Within DFT-PBEsol, the (100) surface of ordered In0.75Ga0.25Te (I-42m, tetragonal) (8.3 Å thin film) is found to have a conduction band minimum below the vacuum level of 4.54 eV.
Within DFT-PBE, intermetallic Sr3CaHg2Sn2 (P-4m2, tetragonal) (remark: doubtful: the gap is so narrow that the bands may be inverted) is found to have a directional harmonic mean hole mass ⟨1/m_h*⟩⁻¹ of 0.059 m0.
Ti4Al3Si5 (titanium aluminum silicide) (Cm, monoclinic) was studied in MACE-MPA-0 (machine-learned potential), where its G_VRH equals 87.75 GPa, its Hill-averaged Young's modulus equals 214.5 GPa, its highest zone-center phonon frequency of the computed cell equals 403.8 cm-1, its ΔH_mix relative to TiSi2 (Cmcm) and TiAl2 (Cmcm) equals 9.097 meV atom⁻¹, its isotropic Poisson ratio (VRH) equals 0.222 and its isotropic aggregate V_P equals 7.974 km/s.
A neutral H interstitial in rutile NiF2 (P42/mnm) (24-atom cell) was studied in SCAN, where its computed largest E_g near the Fermi energy equals 2.946 eV and its computed ε(lowest unoccupied) − ε(highest occupied) equals 0.000 eV. Experiment gives undoped NiF2 (P42/mnm) a band gap of 9.0 eV.
Nb4AlC3 MAX phase was studied in DFT-r2SCAN, where its DOS within ~0.4 eV of E_F equals 0.288 states/eV per atom.
The (101) surface of intermetallic CoSn2 (I4/mcm, tetragonal) (6.1 Å thin film) was studied in DFT-PBE, where its work function equals 4.24 eV.
Bi substituting for Si in HfNi2Si2 (I4/mmm) (1 in 10) was studied in DFT-PBE (remark: doubtful: it includes the strain energy of another functional's geometry), where its energy of substitution equals 3.52 eV.
Within BLYP, the (010) surface of FeNiB2 (iron nickel boride) (Amm2, orthorhombic) (5.6 Å thin film) is found to have a work function of 4.15 eV.
Within HSEsol, a sheet of Sn3S2Se4 (Cm) (2 layers) is found to have a computed minimum direct band gap of 1.326 eV.
An atomically thin sheet of PdTa2S3Se3 (Cm, monoclinic) (1-layer-thick film) was studied in DFT (LDA) (remark: doubtful), where its work function equals 5.66 eV.
The (11-20) surface of hexagonal Y2O3 (P-3m1, trigonal) (5.5 Å thin film) was studied in DFT (LDA), where its ionization potential (IP) equals 4.10 eV.
Hf8C5 (hafnium carbide) (R-3m, rhombohedral) was studied in DFT-r2SCAN (remark: doubtful: it includes the strain energy of another functional's geometry), where its E_f equals -0.94 eV/atom.
The (0001) surface of intermetallic Mn3Ir (P63/mmc, hexagonal) (6.1 Å thin film) was studied in MACE-MPA-0 (machine-learned potential), where its surface energy γ equals 2.28 J/m^2.
A sheet of rhombohedral GeSe (R3m) (2 layers) was studied in rSCAN (remark: doubtful), where its ionization potential (IP) equals 5.80 eV. When GeSe (orthorhombic (GeS-type, Pnma)) is measured, the ionisation energy is 5.47 eV (photoemission).
Within revPBE, the point defect V(Mo)^{×} in MoNiP (molybdenum nickel phosphide) (P-62m, hexagonal) (27-atom simulation cell, with respect to the elemental phases) (remark: doubtful: it includes the strain energy of another functional's geometry) is found to have an E_form of 0.29 eV.
Within SevenNet-l3i5 (machine-learned potential), Sc2InGaO6 (scandium indium gallium oxide) (R3, rhombohedral) is found to have an atomic volume of 11.8 Å³ per atom.
intermetallic AgCuSn (I4/mmm, tetragonal) was studied in DFT (LDA) (remark: doubtful: it includes the strain energy of another functional's geometry), where its E_f equals 0.06 eV/atom.
Within AM05, the (010) surface of NaAlO2 (sodium aluminum oxide) (Pna21, orthorhombic) (10.6 Å thin film) is found to have an ionization potential (IP) of 5.52 eV.
The (010) surface of SrCaPt2Cd (Imm2) (5.8 Å film) was studied in DFT-PBEsol, where its mean distance to the closest neighbouring atom equals 2.727 Å, its film thickness measured between the outermost atomic centers equals 4.788 Å and its shortest nearest-neighbor distance equals 2.531 Å.
An atomically thin sheet of hexagonal graphite (C) (2 ML) was studied in DFT-PBE (remark: doubtful), where its work function equals 4.28 eV. Experimentally, C (graphene monolayer, P63/mmc) has a work function of 4.4 eV (monolayer, UPS).
The (110) surface of intermetallic V2W3 (C2/m, monoclinic) (4.1 Å thin film) was studied in PET-OMat-S (machine-learned potential), where its surface energy γ equals 3.04 J/m^2.
Within MACE-MPA-0 (machine-learned potential), the point defect V(Si)^{×} (site 9 of 9) in ordered Ge0.1Si0.9 (Cm, monoclinic) (30-atom cell, Si-rich growth conditions) is found to have an E_form of 2.11 eV.
Within DFT (LDA), a neutral Br vacancy in ZrBr3 (P63/mcm) (24-atom cell, Zr-rich) is found to have an E_form of 1.75 eV.
Substitutional vanadium on the titanium site in anti-CdI2-type Ti2O (V doping level: 5.56%) was studied in DFT-PBE, where its cell length a equals 2.969 Å, its unit cell dimension c equals 4.803 Å, its doped-site bond distance d_avg, averaged over the 3 nearest neighbours equals 2.146 Å and its volume change per atom equals -0.799 %.
Within DFT-r2SCAN, the (100) surface of TiVO4 (Pmn21) (5.8 Å film) is found to have an ionization potential (IP) of 5.01 eV.
LaPt3Si (Pmm2) was studied in DFT-PBEsol (remark: doubtful: it relaxed to a cell whose proportions differ from the given one's by over 8%), where its DOS within ~0.4 eV of E_F equals 0.489 states/eV per atom.
The (100) surface of intermetallic Cu3Al4 (C2/m, monoclinic) (17.4 Å thin film) was studied in DFT-PBE, where its surface energy γ equals 1.04 J/m^2.
The (110) surface of chalcopyrite AgGaSe2 (I-42d, tetragonal) (8.6 Å thin film) was studied in PET-MAD-S 1.6+D3(BJ) (machine-learned potential), where its surface energy γ equals 0.49 J/m^2.
The (10-10) surface of Hf3CN2 (P-3m1, trigonal) (8.3 Å thin film) was studied in DFT-PBE, where its computed bandgap equals 0.00 eV.
TiO2-B was studied in DFT-PBE, where its atomic volume equals 12.1 Å³ per atom. In the lab, TiO2 (P42/mnm) shows a volume of 10.41 Å³/atom (diffraction).
Within DFT-PBEsol, the (001) surface of rock-salt LiCl (Fm-3m) (10.1 Å film) is found to have a conduction band minimum below the vacuum level of 1.17 eV.
Within DFT-PBEsol, the point defect Hg(Ga) in ordered In0.5Ga0.5P (P3m1, trigonal) (1/9 substitution) is found to have a cell length a of 3.997 Å, a unit cell dimension c of 6.611 Å, a doped-site bond distance d_avg, averaged over the 4 nearest neighbours of 2.527 Å and a volume change per atom of 0.818 %.